1. rhombohedral germanium monotelluride: r2SCAN+rVV10 shear modulus 29 GPa, Young's modulus 68 GPa [measured: shear modulus 23.4 GPa (ultrasonic pulse-echo time of flight), Young's modulus 50.9 GPa (resonant ultrasound spectroscopy at room temperature)]
2. TmAgSi (#189): r²SCAN shear modulus 64 GPa, Young's modulus 159 GPa
3. Na3BaBiO5 (#12): r2SCAN+rVV10 shear modulus 26 GPa, Young's modulus 68 GPa
4. Zn2NiO4 (#74): GGA-PBE shear modulus 57 GPa, Young's modulus 152 GPa
5. hexagonal triberyllium dinitride: GGA-PBE shear modulus 174 GPa, Young's modulus 411 GPa
6. Rb3PbCr2O4 (P1): r2SCAN+rVV10 shear modulus 14 GPa, Young's modulus 36 GPa
7. ZrNb2Ge2 (#127): r²SCAN shear modulus 103 GPa, Young's modulus 258 GPa
8. GdMgAg2 (#225): GGA-PBE shear modulus 11 GPa, Young's modulus 30 GPa
9. IrPt3Zn4 (#139): r²SCAN shear modulus 58.5 GPa, Young's modulus 160 GPa
10. Mg2InO2(BO3) (#6): r²SCAN shear modulus 74 GPa, Young's modulus 191 GPa
11. SrNiSi3 (#107): r²SCAN shear modulus 63 GPa, Young's modulus 155 GPa
12. BaZn2Sb2 (#139): r²SCAN shear modulus 11 GPa, Young's modulus 31 GPa